Computed values

Experiment gives YbSe (Fm-3m) a = 5.93 Å. With LAK, we obtain for rock-salt YbSe (No. 225) a lattice constant a of 5.912 Å.
With BEEF-vdW, we obtain for LiCa3OsO6 (No. 167) a formation energy of -2.3 eV/atom.
Calculations on B2 TiFe with HSE06+D3 yield a spin moment of Ti of 1.25 μB and a spin moment of Fe of 2.60 μB.
Experiment gives LiH (Fm-3m) a bulk modulus of 33.8 GPa (polycrystal, 298 K, isothermal, 6Li isotope, Murnaghan fit, static compression). With rVV10, we obtain for rock-salt LiH a bulk modulus of 36 GPa.
Experiment gives HgIn2Te4 (I-4) a band gap of 0.86 eV (defect chalcopyrite (uncertain), 298 K). Calculations on defect chalcopyrite HgIn2Te4 (I-4) (on the r2SCAN+rVV10 structure) with QSGW yield a calculated band gap of 1.6 eV.
In experiments on YMg (Pm-3m), the formation enthalpy is -25.3 kJ/mol (by calorimetry). Calculations on B2 YMg (Pm-3m) with DFT (r2SCAN) yield a formation energy of -0.1 eV/atom.
As measured, Ni2MnIn (Fm-3m) has a formation enthalpy of -97.99 kJ/mol (298 K, direct reaction calorimetry). Calculations on Ni2MnIn (No. 225) with DFT (LDA) yield a formation energy of 0.0 eV/atom.
In experiments on Li2In2SiS6 (Cc), a = 12.074, b = 7.022, c = 12.08 Å (single crystal, 296 K, single-crystal diffraction, on the paper's own axes). Calculations on Li2In2SiS6 (No. 9) with SCAN yield a lattice constant a of 12.153 Å, a lattice constant b of 7.053 Å, a lattice constant c of 12.129 Å and a cell angle β of 110.11 degrees.
As measured, BaBr2 (Pnma) has a formation enthalpy of -757.3 kJ/mol (298 K). With rVV10, we obtain for orthorhombic BaBr2 (No. 62) a formation energy of -2.3 eV/atom.
In experiments on KBr (Fm-3m), the C44 is 5.07 GPa (NaCl structure, single crystal, 298 K, adiabatic, ultrasonic). Calculations on rock-salt KBr with r2SCAN+rVV10 yield an elastic constant C33 of 44.7 GPa, an elastic constant C44 of 5.1 GPa and an elastic constant C66 of 5.1 GPa.
Experimentally, LiMnPO4 (Pnma) has a = 10.419, b = 6.088, c = 4.73 Å (150 K, four-circle X-ray diffraction, on the paper's own axes). With RPBE, we obtain for LiMnPO4 (No. 62) a lattice constant a of 10.690 Å, a lattice constant b of 6.237 Å and a lattice constant c of 4.848 Å.
With r2SCAN, corrected for spin-orbit coupling, we obtain for Tl2Cd2(SO4)3 (No. 198) a calculated least direct gap of 4.76 eV.